First-principles data

We ran HSE on Hg substituting for Cu in CuAlSnSe4 [Imma] (1 in 4) and found that its theoretical largest energy gap near the Fermi level is 0.533 eV and its theoretical E_gap (HOMO-LUMO) is 0.000 eV. Measurements on undoped CuAlSnSe4 (tetragonal) find a band gap of 1.9 eV.
When a substitutional phosphorus impurity at the selenium site in Sr3SeTe2 [No. 12] (sublattice concentration 1/5) is calculated with LMBJ, the theoretical largest energy gap near the Fermi level is 1.190 eV and the theoretical E_gap (HOMO-LUMO) is 1.119 eV.
When HfGe2SiO8 [No. 6] is calculated with HSE, the theoretical largest energy gap near the Fermi level is 3.694 eV and the theoretical E_gap (HOMO-LUMO) is 3.694 eV.
When the neutral calcium vacancy in Sr2CaP4 [No. 9] (supercell of 28 atoms) is calculated with rSCAN, the theoretical largest energy gap near the Fermi level is 1.082 eV and the theoretical E_gap (HOMO-LUMO) is 0.000 eV.
We ran HSE on a substitutional antimony impurity at the titanium site in Rb2Cu2TiS4 [No. 132] (sublattice concentration 1/4) (remark: doubtful) and found that its theoretical largest energy gap near the Fermi level is 0.954 eV, its net spin magnetization integrated over the cell is 0.000 Bohr magnetons and its maximum atom-resolved spin moment is 0.000 Bohr magnetons. In experiments on undoped Rb2Cu2TiS4 (P42/mcm), the optical gap is 2.19 eV (at an unstated temperature, from optical measurements).
When Cs2IrF2Br4 [C2/m] is calculated with HISS (remark: doubtful), the theoretical largest energy gap near the Fermi level is 2.664 eV.
We ran r2SCAN+D3(BJ) on RbHSeO4 [No. 1] and found that its theoretical largest energy gap near the Fermi level is 4.687 eV and its theoretical E_gap (HOMO-LUMO) is 4.687 eV.
When the neutral antimony vacancy in Cs5CuSb2 [No. 166] (supercell of 32 atoms) is calculated with HSEsol, the theoretical largest energy gap near the Fermi level is 0.586 eV, the theoretical E_gap (HOMO-LUMO) is 0.351 eV, the net spin magnetization integrated over the cell is 1 Bohr magnetons and the maximum atom-resolved spin moment is 0.062 Bohr magnetons.
When a neutral native silver interstitial in NaAgO [No. 67] (supercell of 24 atoms) is calculated with HSE, the theoretical largest energy gap near the Fermi level is 1.484 eV and the theoretical E_gap (HOMO-LUMO) is 0.000 eV.
When Li2H4O2BrI [No. 25] is calculated with HSE, the theoretical largest energy gap near the Fermi level is 5.130 eV and the theoretical E_gap (HOMO-LUMO) is 5.130 eV.
We ran HSE on a substitutional sulfur impurity at the oxygen site (site 1 of 3) in Sr2GeO4 [No. 40] (sublattice concentration 1/24) (remark: doubtful: the cells may differ in a second way, such as a distortion that only some of them made, so their differences needn't come from the stated change) and found that its theoretical largest energy gap near the Fermi level is 4.664 eV and its theoretical E_gap (HOMO-LUMO) is 4.664 eV.
We ran GGA-PBEsol on a substitutional tantalum impurity at the vanadium site (site 1 of 2) in SrNb2V2O11 [No. 8] (sublattice concentration 1/4) and found that its theoretical largest energy gap near the Fermi level is 2.421 eV and its theoretical E_gap (HOMO-LUMO) is 2.421 eV. Experimentally, undoped SrNb2V2O11 (Cm) has a band gap of 2.01 eV (powder, UV-vis diffuse reflectance).
When Sn substituting for In (site 1 of 5) in In5Al2Sb7 [Cm] (1 in 15) is calculated with HSE, the theoretical largest energy gap near the Fermi level is 0.402 eV and the theoretical E_gap (HOMO-LUMO) is 0.000 eV.
When Sr3CuPtO6 [No. 15] is calculated with r2SCAN+rVV10 (remark: not the ground state), the theoretical largest energy gap near the Fermi level is 1.104 eV and the theoretical E_gap (HOMO-LUMO) is 1.076 eV.
We ran r2SCAN+D3(BJ) on Ag3CuIn4Te8 [No. 81] and found that its theoretical largest energy gap near the Fermi level is 0.482 eV and its theoretical E_gap (HOMO-LUMO) is 0.482 eV.
We ran optB86b-vdW on Ca2MgSbBi [Cmc21] and found that its theoretical largest energy gap near the Fermi level is 0.378 eV and its theoretical E_gap (HOMO-LUMO) is 0.378 eV.
When a substitutional bismuth impurity at the vanadium site in trirutile Ta2VO6 (sublattice concentration 1/4) is calculated with r²SCAN (remark: not the ground state; doubtful: the moment doesn't fit the electron count, so bands are partly filled on this k-mesh), the theoretical largest energy gap near the Fermi level is 0.503 eV and the theoretical E_gap (HOMO-LUMO) is 0.000 eV.
We ran DD-RSH-CAM on In substituting for Si (site 2 of 2) in α-Si3N4 [P31c] (1 in 12) (remark: doubtful: the run may have ended in a false, metastable or unconverged electronic or spin state) and found that its theoretical largest energy gap near the Fermi level is 4.399 eV and its theoretical E_gap (HOMO-LUMO) is 0.000 eV. Experiment gives undoped Si3N4 (P31c) an optical gap of 5.6 eV (powder, diffuse reflectance edge).
When InGa2AlAs4 [No. 6] is calculated with revTPSS, the theoretical largest energy gap near the Fermi level is 0.391 eV and the theoretical E_gap (HOMO-LUMO) is 0.391 eV.
When a substitutional zirconium impurity at the hafnium site (site 1 of 2) in Hf2GeSiO8 [No. 5] (sublattice concentration 1/4) is calculated with AM05, the theoretical largest energy gap near the Fermi level is 4.267 eV and the theoretical E_gap (HOMO-LUMO) is 4.267 eV.
When a substitutional germanium impurity at the antimony site in Na2AuSb [No. 63] (25% Ge substitution) is calculated with HSE, the theoretical largest energy gap near the Fermi level is 0.209 eV and the theoretical E_gap (HOMO-LUMO) is 0.000 eV.
We ran GGA-PBEsol on neutral interstitial helium in RbC [No. 62] (supercell of 32 atoms) and found that its theoretical largest energy gap near the Fermi level is 3.460 eV and its theoretical E_gap (HOMO-LUMO) is 3.460 eV.
When Mg2SiO4 [P-3m1] is calculated with DD-r2SCANH, the theoretical largest energy gap near the Fermi level is 8.969 eV and the theoretical E_gap (HOMO-LUMO) is 8.969 eV. Experimentally, Mg2SiO4 (forsterite, Pnma) has a band gap of 8.8 eV.
We ran mTASK on a substitutional niobium impurity at the rhenium site in SrReO3 [No. 12] (sublattice concentration 1/6) and found that its theoretical largest energy gap near the Fermi level is 1.129 eV and its theoretical E_gap (HOMO-LUMO) is 1.129 eV.
We ran HSE on a substitutional arsenic impurity at the oxygen site (next to 2 Zr) in Ruddlesden-Popper Ba2ZrO4 (sublattice concentration 1/20) (remark: doubtful: the cells may be in different spin or electronic states, so their differences needn't come from the stated change) and found that its theoretical largest energy gap near the Fermi level is 1.663 eV and its theoretical E_gap (HOMO-LUMO) is 1.456 eV.
We ran DD-RSH-CAM on Zr3S2Se4 [No. 156] and found that its theoretical largest energy gap near the Fermi level is 1.026 eV and its theoretical E_gap (HOMO-LUMO) is 1.026 eV.
When a substitutional tellurium impurity at the phosphorus site (site 1 of 2) in Al5P2As2Sb [No. 8] (sublattice concentration 1/10) is calculated with HSE, the theoretical largest energy gap near the Fermi level is 1.451 eV and the theoretical E_gap (HOMO-LUMO) is 0.000 eV.
We ran HSE on Te substituting for P (site 4 of 4) in RuSi4P4 [P1] (1 in 24) and found that its theoretical largest energy gap near the Fermi level is 1.821 eV and its theoretical E_gap (HOMO-LUMO) is 0.000 eV. As measured, undoped RuSi4P4 (P1) has an optical gap of 1.9 eV (at an unstated temperature, by diffuse reflectance).
When a substitutional calcium impurity at the strontium site in Sr2SnO4 [No. 64] (sublattice concentration 1/8) is calculated with HSE12, the theoretical largest energy gap near the Fermi level is 5.113 eV and the theoretical E_gap (HOMO-LUMO) is 5.113 eV. In the lab, undoped Sr2SnO4 (Cmce) shows an optical gap of 4.6 eV (roughly, at an unstated temperature, by optical absorption).
When HfZrS4 [No. 15] is calculated with rVV10, the theoretical largest energy gap near the Fermi level is 0.874 eV and the theoretical E_gap (HOMO-LUMO) is 0.874 eV.
We ran HSE on Ga2AlP3 [No. 115] and found that its theoretical largest energy gap near the Fermi level is 2.297 eV and its theoretical E_gap (HOMO-LUMO) is 2.297 eV.
We ran HSE on the neutral selenium vacancy in CuGaSnSe4 [No. 82] (supercell of 35 atoms) and found that its theoretical largest energy gap near the Fermi level is 1.461 eV and its theoretical E_gap (HOMO-LUMO) is 1.461 eV. As measured, undoped CuGaSnSe4 (tetragonal) has a band gap of 1.42 eV.